ordered Ta0.5Nb0.5Si2 in P4/mmm, #123 by DFT-PBEsol → DOS within ~0.2 eV of EF 0.278 states/eV per atom, isotropic shear modulus μ (Hill approximation) 138.2 GPa, modulus of elasticity (Hill average) 333.0 GPa, C11 268.9 GPa, C12 159.1 GPa, C13 107.1 GPa
NaSn in P4/mmm, #123, in the NaBi lattice by DFT-PBEsol (remark: doubtful: the k-mesh, or the interpolation on it, may be too coarse) → DOS within ~0.2 eV of EF 0.498 states/eV per atom
L12 scandium trialuminide, -3% isotropic strain within the (110) plane by DFT (LDA) → DOS within ~0.2 eV of EF 0.306 states/eV per atom, mean Fermi velocity ⟨vF⟩ 7.296 10⁵ m/s, strain energy 21.88 meV per atom, average in-plane stress (σxx + σyy)/2 (tensile > 0) -7.549 GPa
WMoCuAl5 in P4/mmm by DFT-PBEsol → DOS within ~0.2 eV of EF 0.117 states/eV per atom, isotropic shear modulus μ (Hill approximation) 109.4 GPa, modulus of elasticity (Hill average) 267.2 GPa, C11 266.7 GPa, C12 145.5 GPa, C13 74.03 GPa
AuCu3-type YIn3, biaxially strained by -4.5% in the (001) plane, cell otherwise fixed by WC → DOS within ~0.2 eV of EF 0.442 states/eV per atom
gray antimony (Sb), +1% isotropic strain within the (0001) plane by vdW-DF-cx (remark: doubtful: the k-mesh, or the interpolation on it, may be too coarse) → DOS within ~0.2 eV of EF 0.059 states/eV per atom
β1-Cu3Al in Fm-3m, #225, under 20 GPa by LDA (VWN) → DOS within ~0.2 eV of EF 0.251 states/eV per atom, mean Fermi velocity ⟨vF⟩ 12.04 10⁵ m/s
tetragonal diplatinum silicide, under 8 GPa by DFT-PBEsol → DOS within ~0.2 eV of EF 0.248 states/eV per atom, mean Fermi velocity ⟨vF⟩ 10.38 10⁵ m/s, intraband plasma frequency ωp (isotropic average) 7.308 eV, basal-plane Drude plasma energy ħω_p 6.125 eV, Drude plasma frequency for light polarized along c 9.231 eV, product of resistivity and electron mean free path, averaged over directions 10.64 10⁻¹⁶ Ω m²
rock-salt indium monotelluride by DFT-r2SCAN → DOS within ~0.2 eV of EF 0.485 states/eV per atom, mean Fermi velocity ⟨vF⟩ 9.358 10⁵ m/s
Ta2WCN2 in P3m1, #156 by DFT-PBE → DOS within ~0.2 eV of EF 0.106 states/eV per atom
Ti2AlC MAX phase in P63/mmc, +1% biaxial strain in the (0001) plane by vdW-DF → DOS within ~0.2 eV of EF 0.337 states/eV per atom
WSi2C3 in P3m1, #156 by DFT-PBEsol → DOS within ~0.2 eV of EF 0.262 states/eV per atom, intraband plasma frequency ωp (isotropic average) 2.848 eV, basal-plane Drude plasma energy ħω_p 3.235 eV, Drude plasma frequency for light polarized along c 1.843 eV, product of resistivity and electron mean free path, averaged over directions 23.11 10⁻¹⁶ Ω m², (ρλ)_ab 18.13 10⁻¹⁶ Ω m²
aluminum, -0.75% isotropic strain within the (001) plane by PBE+D4 → DOS within ~0.2 eV of EF 0.374 states/eV per atom, mean Fermi velocity ⟨vF⟩ 14.82 10⁵ m/s, intraband plasma frequency ωp (isotropic average) 12.44 eV, basal-plane Drude plasma energy ħω_p 12.41 eV, Drude plasma frequency for light polarized along c 12.49 eV, product of resistivity and electron mean free path, averaged over directions 5.014 10⁻¹⁶ Ω m² [observed: unstrained Al (Fm-3m): plasma energy 12.5 eV (by fitting optical data), plasma energy 14.8 eV, plasma energy 12.5 eV (298 K, intraband Drude strength, optical), product of resistivity and mean free path 7.6 10⁻¹⁶ Ω m² (single crystal, by Fuchs' model, residual resistivity against thickness)]
B19 MoIr in Pmma by DFT-r2SCAN → DOS within ~0.2 eV of EF 0.654 states/eV per atom, mean Fermi velocity ⟨vF⟩ 5.912 10⁵ m/s, intraband plasma frequency ωp (isotropic average) 6.993 eV, product of resistivity and electron mean free path, averaged over directions 6.776 10⁻¹⁶ Ω m²
delta′-NbN in P63/mmc, -1% biaxial strain in the (0001) plane by DFT-PBEsol → DOS within ~0.2 eV of EF 0.190 states/eV per atom, mean Fermi velocity ⟨vF⟩ 4.668 10⁵ m/s, intraband plasma frequency ωp (isotropic average) 3.373 eV, basal-plane Drude plasma energy ħω_p 3.162 eV, Drude plasma frequency for light polarized along c 3.760 eV, product of resistivity and electron mean free path, averaged over directions 21.71 10⁻¹⁶ Ω m² [observed: NbN (Fm-3m): plasma energy 8.89 eV (film, Drude-Lorentz fit to a published dielectric function), plasma energy 7.17 eV (film, 295 K, Drude-Lorentz fit to published optical spectra)]
Heusler HfPd2Al in Fm-3m, at 4 GPa by DFT (LDA) → DOS within ~0.2 eV of EF 0.576 states/eV per atom, mean Fermi velocity ⟨vF⟩ 4.635 10⁵ m/s
Ti2InB in P63/mmc, on the lattice of Ti2InC by DFT-r2SCAN → DOS within ~0.2 eV of EF 0.529 states/eV per atom
HfTaNb2N4 in P-6m2, #187 by DFT-r2SCAN → DOS within ~0.2 eV of EF 0.189 states/eV per atom, isotropic shear modulus μ (Hill approximation) 200.6 GPa, modulus of elasticity (Hill average) 498.5 GPa, C11 610.1 GPa, C12 202.8 GPa, C13 155.1 GPa
barium disilicide in P-3m1, #164, in the CaSi2 lattice by DFT-PBE → DOS within ~0.2 eV of EF 0.354 states/eV per atom, mean Fermi velocity ⟨vF⟩ 5.984 10⁵ m/s
ordered AlAs0.5P0.5 in R-3m, #166 by DFT-PBE → DOS within ~0.2 eV of EF 0.326 states/eV per atom, mean Fermi velocity ⟨vF⟩ 7.137 10⁵ m/s
HfNb2CN2 in P-3m1, #164 by WC → DOS within ~0.2 eV of EF 0.379 states/eV per atom
elemental mercury in P6/mmm, #191 by DFT-PBE → DOS within ~0.2 eV of EF 0.145 states/eV per atom
D022 tantalum trialuminide by DFT-PBE → DOS within ~0.2 eV of EF 0.164 states/eV per atom, mean Fermi velocity ⟨vF⟩ 3.464 10⁵ m/s
epsilon-TiH2 in I4/mmm by r²SCAN+rVV10 → DOS within ~0.2 eV of EF 0.320 states/eV per atom
NiAs-type nickel antimonide by DFT-r2SCAN → DOS within ~0.2 eV of EF 0.465 states/eV per atom, mean Fermi velocity ⟨vF⟩ 7.029 10⁵ m/s
NiAs-type nickel bismuthide by r²SCAN+rVV10 → DOS within ~0.2 eV of EF 0.595 states/eV per atom, mean Fermi velocity ⟨vF⟩ 6.330 10⁵ m/s
Hf2Ge in I4/mcm, #140, -2.4% isotropic strain within the (001) plane by DFT-PBEsol (remark: doubtful: the k-mesh, or the interpolation on it, may be too coarse) → DOS within ~0.2 eV of EF 0.470 states/eV per atom
A15 Nb3Ga by PBE+rVV10L → DOS within ~0.2 eV of EF 1.533 states/eV per atom
TiAlN2 in P-4m2, #115 by DFT (LDA) → DOS within ~0.2 eV of EF 0.556 states/eV per atom, mean Fermi velocity ⟨vF⟩ 3.095 10⁵ m/s
platinum, under 5 GPa by DFT (LDA) → DOS within ~0.2 eV of EF 1.687 states/eV per atom, mean Fermi velocity ⟨vF⟩ 4.578 10⁵ m/s, intraband plasma frequency ωp (isotropic average) 9.185 eV, product of resistivity and electron mean free path, averaged over directions 3.366 10⁻¹⁶ Ω m² [observed: Pt (Fm-3m) at ambient pressure: plasma energy 6.6 eV (300 K, infrared Drude fit)]
NbW2 in I4/mmm by DFT (LDA) → DOS within ~0.2 eV of EF 0.388 states/eV per atom, mean Fermi velocity ⟨vF⟩ 8.483 10⁵ m/s, isotropic shear modulus μ (Hill approximation) 125.9 GPa, modulus of elasticity (Hill average) 329.2 GPa, C11 492.1 GPa, C12 184.7 GPa
rock-salt ScN in Fm-3m, -1% uniaxial strain along [001] by DFT-PBEsol → DOS within ~0.2 eV of EF 0.030 states/eV per atom, strain energy 1.406 meV per atom, uniaxial stress (+ tensile, − compressive) -4.061 GPa